Simulation summary

Calculations on IrNiCuAl (space group P4mm) with WC yield a mean density of states in a window of roughly ±0.2 eV centred on EF of 0.662 states/eV per atom and a Fermi-surface average of vF of 3.189 10⁵ m/s. Calculations on TaTiCN (space group R3m) with PBE yield a mean density of states in a window of roughly ±0.2 eV centred on EF of 0.338 states/eV per atom and a Fermi-surface average of vF of 6.567 10⁵ m/s. Calculations on ordered PtPdGe₀.₅Si₁.₅ (space group Pm) (5 GPa) with LDA yield a mean density of states in a window of roughly ±0.2 eV centred on EF of 0.248 states/eV per atom. With PBE, we obtain for CoPdSi₂ (space group P2₁) a mean density of states in a window of roughly ±0.2 eV centred on EF of 0.426 states/eV per atom. Calculations on ordered Zr₀.₅Ti₀.₅N (space group P4/mmm) with r2SCAN yield a mean density of states in a window of roughly ±0.2 eV centred on EF of 0.411 states/eV per atom, a Fermi-surface average of vF of 7.434 10⁵ m/s, an arithmetic mean of the Voigt and Reuss shear moduli of 172.2 GPa, a Young's modulus (Voigt–Reuss–Hill average) of 426.6 GPa, an elastic stiffness c11 of 498.3 GPa and an elastic stiffness c12 of 195.8 GPa. Calculations on LiGe (space group Immm) with PW91 yield a mean density of states in a window of roughly ±0.2 eV centred on EF of 0.177 states/eV per atom and a Fermi-surface average of vF of 6.581 10⁵ m/s. With PBE, we obtain for Hf₂AlTiC₄ (space group Pmmm) (-0.5% axial strain in the [100] direction) a mean density of states in a window of roughly ±0.2 eV centred on EF of 0.324 states/eV per atom. With PBE+rVV10L, we obtain for Ni3N (space group P6322) (-1% biaxial strain in the (0001) plane) a mean density of states in a window of roughly ±0.2 eV centred on EF of 0.596 states/eV per atom, an energy difference ΔE with respect to the unstrained lattice of 1.721 meV per atom and a mean in-plane normal stress in the tension-positive convention of -2.799 GPa. Calculations on RhCo (space group Pm-3m) with PBE yield a mean density of states in a window of roughly ±0.2 eV centred on EF of 1.398 states/eV per atom, a Fermi-surface average of vF of 3.142 10⁵ m/s, a spin polarization around the Fermi energy of -76.00 %, a largest local magnetic moment (spin contribution) of 2.098 μB and a total energy with respect to the CuPt structure type of 87.66 meV per atom. Calculations on MoReS₂Se₂ (space group P-6m2) (+1.5% axial strain in the [11-20] direction) with PBE+D3(BJ) yield a mean density of states in a window of roughly ±0.2 eV centred on EF of 0.423 states/eV per atom, an energy difference ΔE with respect to the unstrained lattice of 2.011 meV per atom and a uniaxial normal stress (compression negative) of 2.367 GPa. With PBE, we obtain for LiCaZn₂ (space group F-43m) a mean density of states in a window of roughly ±0.2 eV centred on EF of 0.595 states/eV per atom and a Fermi-surface average of vF of 4.409 10⁵ m/s. With vdW-DF-cx, we obtain for ordered TiS₁.₅Se₀.₅ (space group P3m1) a mean density of states in a window of roughly ±0.2 eV centred on EF of 0.203 states/eV per atom. Calculations on Mn₂GaAl₂Ge (space group P4mm) with LDA yield a mean density of states in a window of roughly ±0.2 eV centred on EF of 0.318 states/eV per atom, a spin polarization around the Fermi energy of 1.53 % and a largest local magnetic moment (spin contribution) of 1.912 μB. With LDA, we obtain for CoSnH₃ (space group Cmcm) (+3% strain along [001], no Poisson relaxation) a mean density of states in a window of roughly ±0.2 eV centred on EF of 0.347 states/eV per atom, an energy difference ΔE with respect to the unstrained lattice of 3.267 meV per atom and a uniaxial normal stress (compression negative) of 3.439 GPa. With PBEsol, we obtain for B2 TiRu (10 GPa) a mean density of states in a window of roughly ±0.2 eV centred on EF of 0.253 states/eV per atom, a Fermi-surface average of vF of 7.671 10⁵ m/s and a temperature of fusion (T_fus) of 2847 K. Experimentally, TiRu (B2, Pm-3m) at ambient pressure has a melting point of 2130 °C (congruent, approximate). With PBEsol, we obtain for purple plague (AuAl₂) (space group Fm-3m) (+1.6% axial strain in the [001] direction) a mean density of states in a window of roughly ±0.2 eV centred on EF of 0.302 states/eV per atom, a Fermi-surface average of vF of 10.96 10⁵ m/s, an energy difference ΔE with respect to the unstrained lattice of 0.981 meV per atom and a uniaxial normal stress (compression negative) of 1.128 GPa. With revPBE, we obtain for Be₃In (space group P-6m2) a mean density of states in a window of roughly ±0.2 eV centred on EF of 0.292 states/eV per atom and a Fermi-surface average of vF of 7.952 10⁵ m/s. Calculations on CoNi₃Al₄ (space group R-3m) (+1.5% (0001) biaxial strain) with PBE yield a mean density of states in a window of roughly ±0.2 eV centred on EF of 0.510 states/eV per atom, an energy difference ΔE with respect to the unstrained lattice of 5.934 meV per atom and a mean in-plane normal stress in the tension-positive convention of 5.057 GPa. Calculations on Co4HfZrSi4 (space group C2/m) (+1.5% biaxial strain in the (100) plane, other dimensions held) with PBEsol yield a mean density of states in a window of roughly ±0.2 eV centred on EF of 0.591 states/eV per atom. Calculations on NbMo₂ (space group I4/mmm) with PBE yield a mean density of states in a window of roughly ±0.2 eV centred on EF of 0.489 states/eV per atom, a Fermi-surface average of vF of 7.558 10⁵ m/s, an arithmetic mean of the Voigt and Reuss shear moduli of 97.85 GPa, a Young's modulus (Voigt–Reuss–Hill average) of 257.1 GPa, an elastic stiffness c11 of 409.5 GPa and an elastic stiffness c12 of 142.8 GPa. With RPBE, we obtain for TaMoS₂Se₂ (space group P-6m2) (-3% (0001) biaxial strain) a mean density of states in a window of roughly ±0.2 eV centred on EF of 0.581 states/eV per atom. Calculations on Hf2V2CN3 (space group C2/m) with PBE yield a mean density of states in a window of roughly ±0.2 eV centred on EF of 0.525 states/eV per atom. Calculations on Sr₂NbRuO₆ (space group I4/m) with PBEsol yield a mean density of states in a window of roughly ±0.2 eV centred on EF of 0.347 states/eV per atom, a spin polarization around the Fermi energy of -64.91 % and a largest local magnetic moment (spin contribution) of 0.749 μB. Calculations on Au₂Cl₃ (space group R-3c) with WC yield a mean density of states in a window of roughly ±0.2 eV centred on EF of 0.857 states/eV per atom. Calculations on 3R-silver nickelate with PBEsol yield a mean density of states in a window of roughly ±0.2 eV centred on EF of 0.577 states/eV per atom, a Fermi-surface average of vF of 2.491 10⁵ m/s, a spin polarization around the Fermi energy of 60.34 % and a largest local magnetic moment (spin contribution) of 0.595 μB. Measurements on AgNiO2 (2H delafossite, charge-ordered tripled cell, P6322) find an ordered moment of 1.552 μB (for Ni, 4 K, neutron powder diffraction). Calculations on SiIn (space group Pm-3m) with r2SCAN yield a mean density of states in a window of roughly ±0.2 eV centred on EF of 0.490 states/eV per atom and a Fermi-surface average of vF of 13.56 10⁵ m/s. Calculations on WZrSe₂Te₂ (space group P3m1) (keeping the WMoSe₂Te₂ lattice) with vdW-DF2 yield a mean density of states in a window of roughly ±0.2 eV centred on EF of 0.572 states/eV per atom. Calculations on T′-La2PdO4 (space group I4/mmm) with LDA yield a mean density of states in a window of roughly ±0.2 eV centred on EF of 0.276 states/eV per atom. With MS2, we obtain for AuAg₂Sn₃ (space group Fmm2) (-3% axial strain in the [100] direction) a mean density of states in a window of roughly ±0.2 eV centred on EF of 0.332 states/eV per atom, an energy difference ΔE with respect to the unstrained lattice of 6.406 meV per atom and a uniaxial normal stress (compression negative) of -3.361 GPa. Calculations on Sb₃InO₄Se₂ (space group Amm2) (8 GPa) with PBE yield a mean density of states in a window of roughly ±0.2 eV centred on EF of 0.072 states/eV per atom. With PBEsol, we obtain for SnPbGe₂ (space group Pmm2) a mean density of states in a window of roughly ±0.2 eV centred on EF of 0.192 states/eV per atom and a Fermi-surface average of vF of 5.676 10⁵ m/s. Calculations on CeMo₂CSi₂ (space group P4/mmm) ((110) in-plane biaxial strain of +1.5%, no out-of-plane cell relaxation) with PBE (remark: doubtful) yield a mean density of states in a window of roughly ±0.2 eV centred on EF of 0.873 states/eV per atom.